C10H14N2O6 (C2): theory against experiment

Volume
- calculated, r²SCAN+rVV10: 8.29 Å³/atom
- experiment: 9.14 Å³/atom (163 K, diffraction)